As measured, MnPtSb (F-43m) has a volume of 19.81 Å³/atom (diffraction).
Task: estimate the MACE-MPA-0 (machine-learned potential) result for MnPtSb (space group I-4m2, tetragonal) (remark: not the ground state; doubtful).
Answer: volume 20 Å3/atom

Q: What does PBEsol give for delta-NNb?
A: The DOS near EF (about ±0.2 eV) is 0.475 states/eV per atom and the average Fermi velocity is 8.610 10⁵ m/s.

Q: What does HSE06@PBE give for GeIn₂O₇Si (space group Cm, monoclinic) (+2% uniaxial strain along [010])?
A: The calculated Eg^dir is 4.206 eV.

Q: What does PET-OMAD-S+D3(BJ) (machine-learned potential) give for Ga8Se7S (space group P3m1) (at 0.5 GPa)?
A: The volume is 22 Å3/atom.

As measured, AsMn (P63/mmc) has a = 3.717, c = 5.705 Å (hexagonal NiAs-type (alpha), single crystal, 298 K, single-crystal X-ray diffraction) and a density of 6.18 g/cm³.
Q: What does PBE give for alpha-AsMn?
A: The a-axis length is 3.666 Å, the unit-cell edge length c is 5.500 Å, the D_calc is 6.736 g/cm³ and the avg. NN distance rNN is 2.524 Å.

Q: What does WC give for a 2D form of GeSc₂Te₄?
A: The me* is 1.20 m₀.

Q: What does PBE give for NiAs-type ScTe?
A: The volume is 26 Å3/atom.

Task: estimate the r2SCAN result for C₃NbTa₅ (space group Cm, monoclinic).
Answer: calculated energy band gap 0.0 eV

Q: What does SevenNet-0 (machine-learned potential) give for O₄PTa (space group Cmcm, orthorhombic) (on the lattice of PVO4)?
A: The lowest optical phonon frequency at Γ (imaginary shown as negative) is -54.73 cm⁻¹.

Task: estimate the PBE result for Co2Ni2SnSi7 (space group Fmm2) (on the lattice of Co2Ni2Si7Ge).
Answer: avg. NN distance rNN 2.293 Å and ⟨d⟩ from the Sn site to its 10 NNs 2.614 Å

In the lab, unstrained Cl2Co (R-3m) shows an optical gap of 3.35 eV (single crystal, charge-transfer absorption edge).
Q: What does HSE06 give for CdCl2-type Cl₂Co (+1.6% uniaxial strain along [11-20])?
A: The calculated energy band gap is 4.2 eV.

Experimentally, Sn (I41/amd) has a Young's modulus of 50 GPa. Experimentally, Sn (β (tetragonal), I41/amd) has a shear modulus of 20.6 GPa.
Q: What does PBEsol give for hexagonal diamond Sn (space group P63/mmc)?
A: The DOS near EF (about ±0.2 eV) is 0.050 states/eV per atom, the VRH shear modulus G is 23.23 GPa, the Young's modulus E in the Hill approximation is 59.06 GPa, the C11 is 77.15 GPa, the C12 is 30.02 GPa and the C13 is 20.73 GPa.

Q: What does MACE-MPA-0 (machine-learned potential) give for Pb₂W (space group P6₂22, hexagonal) (remark: without LO-TO splitting)?
A: The highest phonon wavenumber at q = 0 (without LO–TO splitting) is 126 cm⁻¹.

Q: What does PBEsol give for AgFeLiTe₂ (space group C2/m, monoclinic) (remark: not the ground state)?
A: The DOS near EF (about ±0.2 eV) is 0.924 states/eV per atom, the spin polarization P close to the Fermi level is -68.45 % and the maximum site-projected spin moment is 2.856 μ_B.

Q: What does PET-OMat-S+D3(BJ) (machine-learned potential) give for a 2D form of AuHO₂ (-0.75% uniaxial strain along a shortest lattice vector)?
A: The strain energy is 0.629 meV/atom and the σ2D (uniaxial, tensile positive) is -0.715 N/m.

In the lab, MoN (hexagonal) shows a density of 9.2 g/cm³ (298 K).
Task: estimate the PBEsol result for MoN (space group P6₃/mmc, hexagonal).
Answer: D_calc 9.293 g/cm³, avg. NN distance rNN 2.147 Å, a-axis length 2.833 Å, unit-cell edge length c 11.30 Å and minimum distance from Mo to any other atom 2.132 Å

Q: What does LAK give for Al₂GaN₃ (space group C222, orthorhombic) (at 7.5 GPa)?
A: The me* is 0.39 m₀.

Task: estimate the PBE+D3(BJ) result for Au3Ag4In5 (space group P3m1) (-1% biaxial strain in the (0001) plane).
Answer: volume 20 Å3/atom

Q: What does PBEsol give for HfSi₂Ti (space group P2₁/m, monoclinic) (+1.6% biaxial strain in the (001) plane, other dimensions held)?
A: The DOS near EF (about ±0.2 eV) is 0.281 states/eV per atom and the average of the two in-plane principal stresses (tension taken as positive) is 5.639 GPa.

Q: What does PBEsol give for MoTiCN (space group Pm)?
A: The calculated energy band gap is 0.0 eV.

Q: What does PBE give for a sheet of TlGaTe2 (+1.5% uniaxial strain in its plane, at right angles to a shortest lattice vector)?
A: The calculated energy band gap is 0.6 eV.

Task: estimate the PBE result for GeMgO₆Ti₂ (space group R3, rhombohedral).
Answer: a-axis length 5.198 Å, unit-cell edge length c 14.44 Å, D_calc 4.254 g/cm³ and avg. NN distance rNN 1.944 Å

Task: estimate the PBEsol result for a 2D form of NbS₄Sn.
Answer: DOS near EF (about ±0.2 eV) 0.455 states/eV per atom

Q: What does PBE+D3 give for AlIn₅P₆ (space group Cm, monoclinic)?
A: The calculated Eg^dir is 0.990 eV.